{"compound": "CaSb₂O₄", "space_group": "C2/m", "method": "DFT-HSE06", "theoretical band gap [eV]": 3.74}
{"compound": "Sr₃CdSn₁₂O₁₆", "space_group": "P3", "method": "DFT-HSE06", "theoretical band gap [eV]": 2.42}
{"compound": "CdIn₃O₅F", "space_group": "I2₁2₁2₁", "method": "DFT-HSE06", "theoretical band gap [eV]": 2.07}
{"compound": "holmium pentaphosphide", "space_group": "P2₁/m", "method": "DFT-HSE06", "remark": "4f levels left out", "theoretical band gap [eV]": 0.67}
{"compound": "yttrium metaborate", "space_group": "P2₁", "method": "DFT-HSE06", "theoretical band gap [eV]": 7.01}
{"compound": "zinc carbodiimide", "space_group": "P4₁22", "method": "DFT-HSE06", "theoretical band gap [eV]": 3.53, "experiment": "ZnCN2 (I-42d): band gap 4.32 eV (indirect gap)"}
{"compound": "TlLa₈Ga₁₅O₃₆", "space_group": "Pm", "method": "r²SCANh", "theoretical band gap [eV]": 3.83}
{"compound": "La₇Al₅Ti₃O₂₄", "space_group": "R3", "method": "DFT-HSE06", "theoretical band gap [eV]": 4.81}
{"compound": "zinc dihydride", "space_group": "I4̄2d", "method": "DD-r²SCANH with spin-orbit coupling", "theoretical band gap [eV]": 5.62}
{"compound": "KSr4P2I3", "space_group": "R-3m", "method": "DFT-HSE06", "theoretical band gap [eV]": 2.48}
{"compound": "BaAg₂SiSe₃S", "space_group": "Cm", "method": "G0W0 with spin-orbit coupling", "theoretical band gap [eV]": 1.62}
{"compound": "KBaSrLaTi4O12", "space_group": "Pmm2", "method": "DFT-HSE06", "theoretical band gap [eV]": 3.51}
{"compound": "PdPtAs₄", "space_group": "P2₁/c", "method": "r²SCAN+rVV10", "theoretical band gap [eV]": 0.00}
{"compound": "Tl₁₅Sr₁₆AuBr₃₂Cl₁₆", "space_group": "P1", "method": "r²SCAN+rVV10", "theoretical band gap [eV]": 3.44}
{"compound": "pentacopper silicide", "space_group": "C2/m", "method": "DFT-r2SCAN", "theoretical band gap [eV]": 0.00}
{"compound": "Mg₃V₃O₈", "space_group": "R3̄m", "method": "DFT-r2SCAN", "theoretical band gap [eV]": 0.58}
{"compound": "B1 scandium(III) nitride", "method": "DFT-HSE06", "theoretical band gap [eV]": 0.91, "experiment": "band gap 0.9 eV"}
{"compound": "Zr3TeO8", "space_group": "P-1", "method": "G0W0 with spin-orbit coupling", "theoretical band gap [eV]": 4.58}
{"compound": "K₂PdSnSe₄", "space_group": "I4/mcm", "method": "DFT-HSE06", "theoretical band gap [eV]": 2.12}
{"compound": "divanadium pentoxide", "space_group": "C2/m", "method": "r²SCAN+D4", "theoretical band gap [eV]": 1.97, "experiment": "V2O5 (orthorhombic Pmmn): optical gap 2.08 eV (powder, 300 K, UV-vis diffuse reflectance)"}
{"compound": "SrLaAlGeO₆", "space_group": "R3", "method": "DD-r²SCANH with spin-orbit coupling", "theoretical band gap [eV]": 6.49}
{"compound": "VF5", "space_group": "P1", "method": "DFT-HSE06", "theoretical band gap [eV]": 4.91}
{"compound": "RbCr₃O₅", "space_group": "P2₁/m", "method": "DFT-HSE06", "theoretical band gap [eV]": 3.39}
{"compound": "Al₄Cr₁₀O₂₁", "space_group": "R3", "method": "DFT-HSE06", "theoretical band gap [eV]": 4.75}
{"compound": "trivanadium silicide", "space_group": "P4₂/n", "method": "DFT-PBEsol", "theoretical band gap [eV]": 0.00, "experiment": "V3Si (Pm-3n): band gap 0 eV (a metal, no gap)"}
{"compound": "Mg₂Zn₉GaSe₁₂", "space_group": "Pm", "method": "HSEsol", "theoretical band gap [eV]": 0.78}
{"compound": "HgZn₆Ga₂S₉Cl₂", "space_group": "Imm2", "method": "DFT-HSE06", "theoretical band gap [eV]": 2.66}
{"compound": "La₇Ti₈Sb₈O₄₅(BO₃)", "space_group": "P3", "method": "DFT-r2SCAN", "theoretical band gap [eV]": 3.03}
{"compound": "defect chalcopyrite mercury gallium sulfide", "method": "DFT-HSE06", "theoretical band gap [eV]": 2.70, "experiment": "band gap 2.84 eV (defect chalcopyrite, 298 K)"}
{"compound": "BaPt₄P₆", "space_group": "C2/c", "method": "DFT-HSE06", "theoretical band gap [eV]": 0.99}
{"compound": "ordered Mg₀.₇₅Zn₀.₂₅S", "space_group": "Pmn2₁", "method": "DFT-HSE06", "theoretical band gap [eV]": 4.25}
{"compound": "Ta₁₅SnGeC₁₄", "space_group": "P3m1", "method": "DFT-r2SCAN", "theoretical band gap [eV]": 0.00}